Simulation summary

Measurements on PdSi (Pnma) find a volume of 14.51 Å³/atom (diffraction). DFT-LDA gives MnP-type PdSi [Pnma] a volume per atom of 14.3 Å^3/atom.
SevenNet-0 (machine-learned potential) gives TiGe₂O₆ [C2] a G_VRH of 16.57 GPa, a Young's modulus (Voigt–Reuss–Hill average) of 39.39 GPa, a max. Γ phonon freq. (computed cell) of 928.0 cm^-1, an E_mix (ref. GeO₂ and TiO₂, both P3221) of -6.171 meV/atom, a polycrystalline Poisson's ratio ν (Hill average) of 0.189 and a polycrystalline longitudinal sound velocity of 3.638 km/s.
GGA-PBEsol predicts that Ge substituting for Al (next to 2 P and 2 Sb) in Ga3Al3P4Sb2 [Pmm2] (8.33% Ge) has a calculated maximum bandgap in the neighbourhood of the Fermi energy of 0.291 eV and a calculated HOMO-LUMO gap of 0.000 eV.
GGA-PBEsol gives a neutral arsenic vacancy in NaMnAs [P4/nmm] (24-atom cell, from the pure elements) an E_f of 3.38 eV.
GGA-PBE predicts that a neutral lead-on-platinum antisite (site 3 of 4) in Pt₁₀HgPbSi₂ [Pmmm] (28-atom cell) has a mean density of states in a window of roughly ±0.4 eV centred on E_F of 0.291 states/eV per atom.
PBE+D3(BJ) predicts that a 2D sheet of Sn₄S₇Se [Pm] (1 layer) has a ΔE_f of -0.43 eV atom⁻¹.
GGA-PBE predicts that the (1 1 0) face of HfSnO₄ [C2/m] (11.3 Å film) has an E_surf of 0.84 J m⁻².
PBE+D3(BJ) gives Zr₃S₄Se₂ [C2/m] an average distance between Zr and its 6 nearest neighbours of 2.600 Å.
PET-MAD-S 1.6 (machine-learned potential) gives the (1 1 0) face of CsCl-type ScRu (4.5 Å film) an E_surf of 2.02 J m⁻².
GGA-PBEsol gives the (101̄0) face of HfN [P6₃/mmc] (10.8 Å film) an E_surf of 2.41 J m⁻².
GGA-PBE predicts that the (0 1 0) face of alpha-ScHO₂ [Pnma] (8.1 Å film) has a film thickness (nucleus to nucleus) of 6.712 Å and a closest atom–atom distance of 0.993 Å.
HSE06 hybrid DFT gives a sheet of GeCrTe3 a CBM depth below vacuum of 4.23 eV.
GGA-PBEsol gives Cd₂TeS [P4̄m2] (remark: doubtful: it includes the strain energy of another functional's geometry) an E_mix (ref. CdTe and CdS, both F4̄3m) of 37.84 meV/atom.
GGA-PBE predicts that the (0 1 0) face of WTa [Cmmm] (13.7 Å film) has a calculated VBM–CBM gap of 0.00 eV.
PBE0@PBE predicts that the (112̄0) face of MgCdSSe [P3m1] (8.3 Å film) has a calculated direct band gap of 3.740 eV.
MACE-MPA-0 (machine-learned potential) predicts that MoGeSi [Cmmm] (remark: without LO-TO splitting) has a highest phonon wavenumber at q = 0 (without LO–TO splitting) of 371 cm^-1.
GGA-PBEsol gives the (110) surface of CuIn4 [Ccce] (11.0 Å film) an average nearest-neighbour interatomic distance of 2.661 Å, a film thickness (nucleus to nucleus) of 9.830 Å and a closest atom–atom distance of 2.615 Å.
GGA-PBEsol predicts that the (001) surface of rutile-type PdF2 [P42/mnm] (5.2 Å film) has a calculated VBM–CBM gap of 0.00 eV.
GGA-PBEsol predicts that a neutral hydrogen vacancy in LuH₂ [I4/mmm] (under -2% of biaxial strain in the (001) plane, 24-atom cell) has a mean density of states in a window of roughly ±0.4 eV centred on E_F of 0.232 states/eV per atom.
DFT-LDA gives Ge substituting for As (site 1 of 2) in In2Al2AsSb3 [Pm] (1 in 4) (remark: doubtful: it includes the strain energy of another functional's geometry) a substitution energy E_sub of 1.10 eV.
optB88-vdW predicts that TaNbN₂ [P3̄m1] has a mean density of states in a window of roughly ±0.4 eV centred on E_F of 0.181 states/eV per atom.
GGA-PBE predicts that HfZr2N3 [I4/mmm] has a mean density of states in a window of roughly ±0.2 eV centred on E_F of 0.318 states/eV per atom.
GGA-PBE predicts that Na3TlTe3 [Pm-3m] has a ΔE_f of -0.51 eV atom⁻¹.
PET-MAD-S 1.6 (machine-learned potential) predicts that the (100) surface of Al2GaAs3 [I-4m2] (10.0 Å film) has an E_surf of 0.80 J m⁻².
DFT-LDA gives the (1 0 0) face of tetragonal WO₃ [P4/ncc] (7.9 Å film) an ionization energy of 8.62 eV.
PBE+D3(BJ) gives NbMoS3Se [Cm] a volume per atom of 18.3 Å^3/atom.
PET-OMat-S (machine-learned potential) predicts that B3Sb2As [Imm2] has a volume per atom of 16.8 Å^3/atom.
PBE+D3 predicts that a 2D sheet of BiSbSeTe₂ [P2₁/m] (2 layers) has a CBM depth below vacuum of 4.49 eV.
GGA-PBEsol gives the (112̄0) face of In₃Ga₂As₅ [Cm] (4.2 Å film) an ionization energy of 5.18 eV.
DFT-LDA predicts that a (101̄0) thin film of MnSb (about 10 Å thick, with P for the outermost Sb) has a calculated VBM–CBM gap of 0.00 eV.
PBE+U predicts that manganese substituting for sodium in NaLiTaNbO₆ [R3] (1 in 4) (remark: doubtful: the moment doesn't fit the electron count, so bands are partly filled on this k-mesh) has a M_tot per cell of 5.156 μB and a highest spin magnetic moment among all atomic sites of 4.625 μB.
HSE06@PBE gives the (010) surface of CsInTe3 [P21/c] (13.3 Å film) a calculated VBM–CBM gap of 1.83 eV.